First-principles data

1. ZnTeMoO₆, two-dimensional crystal: BLYP ionization energy 7.73 eV
2. monoclinic MgZnSiO₄ [C2/m], -1% [010] uniaxial strain: rigid-ion Morse (force field) volume 10.5 Å³ per atom
3. rock-salt NbC [Fm-3m]: MACE-MPA-0 (machine-learned potential) bulk modulus 335 GPa; vs experimental value: bulk modulus 300 GPa (room-temperature experiment of Brown et al. 1966)
4. RuMn3O8 [Pm], +0.8% uniaxial strain along [100]: GGA-PBE (remark: not the ground state; doubtful) volume 10.7 Å³ per atom
5. tetragonal ordered In₀.₅Ga₀.₅YN₂ [P4̄2m]: GGA-PBE lowest optical phonon at the zone centre (negative if imaginary) 122.5 cm⁻¹
6. tetragonal ordered In₀.₂₅Ga₀.₂₅Al₀.₅N [P4̄2m], -1.6% [001] uniaxial strain: GGA-PBEsol lattice constant a 4.589 Å, lattice constant c 4.473 Å, density 5.192 g/cm³, mean distance to the nearest neighbour 1.942 Å, shortest distance from Al to its first shell of neighbours 1.911 Å, longest distance from Al to its first shell of neighbours 1.911 Å
7. KScZr2O6 [Pmm2]: LDA (remark: doubtful) hole mass (harmonic mean over directions) 1.867 m_e
8. monoclinic Ni-Cu-Sn compound Ni₃Cu₃Sn₂ [Pm], pressure: 10 GPa: GGA-PBE density of states within about 0.2 eV of the Fermi level 0.452 states/eV per atom
9. tetragonal YAuSb₂ (yttrium gold antimonide) [P4/nmm]: GGA-PBEsol density 9.445 g/cm³, mean distance to the nearest neighbour 2.983 Å, lattice constant a 4.358 Å, lattice constant c 9.802 Å, mean distance from the Y site to its 12 nearest neighbours 3.235 Å
10. orthorhombic ordered Sn₀.₅Ge₀.₅O₂ [Cmmm]: GW (G₀W₀@PBE) computed smallest direct gap 1.987 eV
11. 1T-PtTe₂: PBE+D3(BJ) formation energy -0.40 eV per atom; vs experimental value: formation enthalpy -81 kJ/mol, or -0.28 eV/atom (powder, 298.15 K, calorimetry)
12. rhombohedral ordered In₀.₅Al₀.₅P₀.₅As₀.₅ [R3m]: LDA (remark: doubtful) electron effective mass 0.08 electron masses
13. Mn2ZnAl [P4/mmm], +0.8% uniaxial strain along [001]: PET-OMat-S (machine-learned potential) energy relative to the unstrained cell 0.321 meV/atom, uniaxial stress, positive in tension 0.873 GPa
14. rhombohedral Ba₃Mn₂O₈ (barium manganese oxide) [R3̄m]: GGA-PBEsol electron effective mass 1.64 electron masses
15. C54 TiSi2 [Fddd], -1% uniaxial strain along [001]: GGA-PBEsol volume 13.8 Å³ per atom; vs experimental value: unstrained TiSi2 (Fddd): volume 14.14 Å³/atom (diffraction)
16. trigonal ZrSiC₂ [P3m1]: GW (G₀W₀@PBE) computed smallest direct gap 1.603 eV
17. WS₂ (tungsten sulfide), two-dimensional crystal, under an in-plane biaxial strain of +1.2%: PET-OMat-S (machine-learned potential) energy relative to the unstrained cell 4.312 meV/atom, mean in-plane stress, positive in tension 1.927 N/m
18. L10 PdNi [P4/mmm]: r²SCAN magnetic moment 0.60 μB per atom
19. hexagonal YMn₃Nb₃Ge₆ (yttrium manganese niobium germanide) [P6mm]: r²SCAN (remark: doubtful) formation energy -0.35 eV per atom
20. orthorhombic Ga [Cmce], +1% [010] uniaxial strain: LDA volume 18.8 Å³ per atom; vs experimental value: unstrained Ga (Cmce): volume 19.59 Å³/atom (diffraction)
21. tetragonal ordered Sn₀.₅Si₀.₅ZrO₄ [P4̄2m], pressure: 7.5 GPa: GGA-PBEsol lattice constant a 5.026 Å, lattice constant c 4.843 Å, density 6.208 g/cm³, mean distance to the nearest neighbour 1.871 Å, mean distance from the Sn site to its 4 nearest neighbours 1.983 Å
22. Ca6BiSbN2 [Fm-3m]: r²SCAN electron effective mass 0.20 electron masses
23. orthorhombic TiNbSi₄ (titanium niobium silicide) [Pmma], (001) biaxial strain, ε_∥ = -4.5%, ε_⊥ = 0: LDA density of states within about 0.4 eV of the Fermi level 0.331 states/eV per atom
24. orthorhombic Cu-Al compound CuAl₄ [Ccce], pressure: 5 GPa: GGA-PBEsol lattice constant a 5.416 Å, lattice constant b 10.68 Å, lattice constant c 5.414 Å, density 3.638 g/cm³, mean distance to the nearest neighbour 2.402 Å, shortest distance from Al to its first shell of neighbours 2.402 Å